Within r2SCAN+D3(BJ)-ATM+SOC, AuK₄I₂Cl (space group P2/m, #10) is found to have a computed Eg of 3.35 eV.

Within PET-OMAD-S (machine-learned potential), RuW₃ (space group Pm3̄n, #223) is found to have a volume of 15.3 A^3/atom.

Within r2SCAN+D3(BJ), SnSc₂Si₃O₁₁ (space group P1, #1) is found to have a volume of 14.3 A^3/atom.

Within HSE06, InAl4Sb5 (space group I-4m2) (-2.4% biaxial strain in the (001) plane, other dimensions held) is found to have a computed Eg of 1.56 eV.

CdMg₃O₄ (space group Imm2, #44) was studied in PET-MAD-S 1.6+D3(BJ) (machine-learned potential), where its lowest Γ-point phonon frequency excluding acoustic modes (imaginary reported as negative) equals 133.5 1/cm, its directionally averaged lattice thermal conductivity κL at 300 K equals 12.83 W m⁻¹ K⁻¹ and its directionally averaged lattice thermal conductivity at 300 K without isotope scattering equals 13.18 W m⁻¹ K⁻¹.

RhNb (space group P4/mmm, #123) (+3.6% shear strain between [100] and [001]) was studied in HSE06, where its lowest Γ-point phonon frequency excluding acoustic modes (imaginary reported as negative) equals 152.3 1/cm.

Within MS0, silicon mononitride (SiN) (space group Pnnm, #58) is found to have a computed Eg of 2.25 eV.

Within HSE06+D3, tellurium disulfide (TeS₂) (space group R3̄m, #166) (remark: without LO-TO splitting) is found to have a highest Γ-point phonon frequency of 309 1/cm.

Within r2SCAN, K2H2Se (space group C2/c) (remark: doubtful: two programs disagree under PBEsol) is found to have an average electron effective mass of 0.61 m_e.

InAcTe₂ (space group P2₁/m, #11) was studied in r2SCAN, where its maximum zone-centre phonon frequency ω_max of the modelled cell equals 150.9 1/cm.

Within PBEsol, PbSnMg₂PAs₃ (space group P1, #1) is found to have a bulk modulus K of 50 GPa.

LiNaSeO₄ (space group I4̄, #82) was studied in LDA (remark: doubtful: it relaxed to a cell whose proportions differ from the given one's by over 8%), where its second-order elastic constant C13 equals 31.88 GPa, its second-order elastic constant C33 equals 32.05 GPa, its second-order elastic constant C44 equals 3.88 GPa, its Poisson's ratio (Hill) equals 0.429, its longitudinal acoustic velocity (polycrystalline average) equals 3.845 km/s and its S-wave velocity of the polycrystalline material equals 1.352 km/s.

InCdSbS (space group Cm, #8) was studied in PBEsol+D3(BJ), where its computed Eg equals 0.00 eV.

CaSr₃O₄ (space group Cmmm, #65) was studied in PBEsol, where its polycrystalline shear modulus in the Voigt-Reuss-Hill approximation equals 62.57 GPa, its Hill-averaged Young's modulus equals 154.8 GPa, its Poisson's ratio (Hill) equals 0.237, its longitudinal acoustic velocity (polycrystalline average) equals 6.172 km/s, its S-wave velocity of the polycrystalline material equals 3.625 km/s and its Debye temperature from elastic wave velocities equals 474.8 K.

Within HSE06, Sc2SbSe (space group P-6m2) is found to have a mean density of states in a window of roughly ±0.2 eV centred on EF of 0.361 states/eV per atom and a mean Fermi velocity ⟨vF⟩ of 5.356 10⁵ m/s.

Within HSE06, In5Ga2N3As4 (space group R3m) (remark: doubtful: it includes the strain energy of another functional's geometry) is found to have a formation energy from the elements of 0.07 eV/atom.

Within r2SCAN, Ga₂MgTe₂Se₂ (space group C2, #5) is found to have a longitudinal acoustic velocity (polycrystalline average) of 3.550 km/s, a S-wave velocity of the polycrystalline material of 2.003 km/s and a Debye temperature from elastic wave velocities of 215.6 K.

zincblende indium phosphide (+3.6% shear strain between [110] and [001]) was studied in GFN1-xTB (tight binding), where its strain-induced change in total energy equals 3.605 meV per atom and its shearing stress equals 1.210 GPa.

Ti2Al3 (space group P4/m) was studied in PET-MAD-S 1.6 (machine-learned potential), where its formation energy from the elements equals -0.47 eV/atom.

Within r2SCAN, InLa₃S₆ (space group R3, #146) (remark: without LO-TO splitting) is found to have a highest Γ-point phonon frequency of 307 1/cm.

Within r2SCAN, Ta₃TiSi₂ (space group Fmm2, #42) is found to have a volumetric mass density of 11.31 g cm⁻³, a ⟨dNN⟩ of 2.586 angstrom, a lattice parameter along the a axis of 5.016 angstrom, a b-axis lattice constant of 8.726 angstrom, a lattice parameter c of 8.683 angstrom and a mean distance between the titanium site and the 15 closest atoms of 3.003 angstrom.

ZrYAs (space group P4/nmm, #129) was studied in optB86b-vdW, where its mean density of states in a window of roughly ±0.2 eV centred on EF equals 0.892 states/eV per atom.

Mg2HgZnTe3Se (space group Pm) was studied in r2SCAN (remark: doubtful), where its total (electronic + ionic) dielectric constant equals 11.0.

palladium monogermanide (PdGe) (space group P2₁3, #198) was studied in r2SCAN, where its mean density of states in a window of roughly ±0.2 eV centred on EF equals 0.311 states/eV per atom.

Within r2SCAN, 2H-molybdenum ditelluride (space group P6₃/mmc, #194) is found to have a computed minimum direct band gap of 1.084 eV. Measurements on it find a smallest direct gap of 1.03 eV (room-temperature photoluminescence).

ZrNiCu4 (space group F-43m) (on the lattice of ZrAuCu4) was studied in HSE06, where its mean density of states in a window of roughly ±0.2 eV centred on EF equals 0.324 states/eV per atom.

Within LDA, MoTaS₃Se (space group P3m1, #156) is found to have a mean density of states in a window of roughly ±0.2 eV centred on EF of 0.444 states/eV per atom.

RhMo (space group P2₁/m, #11) was studied in PBEsol (remark: doubtful: it relaxed to a cell whose proportions differ from the given one's by over 8%), where its computed Eg equals 0.00 eV. In experiments on RhMo (phase not stated), the band gap is 0 eV (a metal, no gap).

Within r2SCAN, PtGaGe (space group F-43m) (on the lattice of CoGaGe) is found to have a mean density of states in a window of roughly ±0.2 eV centred on EF of 0.285 states/eV per atom and a mean Fermi velocity ⟨vF⟩ of 10.38 10⁵ m/s.

ZrGa₂ZnN₄ (space group I4̄, #82) was studied in PBEsol, where its volume equals 12.4 A^3/atom.

Within HSEsol+SOC, Ga₂Mg₆N (space group Fm3̄m, #225) is found to have a computed Eg of 0.00 eV.

FeNaO₃ (space group R3̄, #148) was studied in LDA, where its formation energy from the elements equals -1.61 eV/atom.